Benchmark for DyRhIn5 (P4/mmm)

Lattice constant a. Calculations give 4.584 Å with DFT (PBEsol). Measurements give 4.591 Å (single crystal, single-crystal X-ray diffraction).

Lattice constant c. Calculations give 7.408 Å with DFT (PBEsol). Measurements give 7.394 Å (single crystal, single-crystal X-ray diffraction).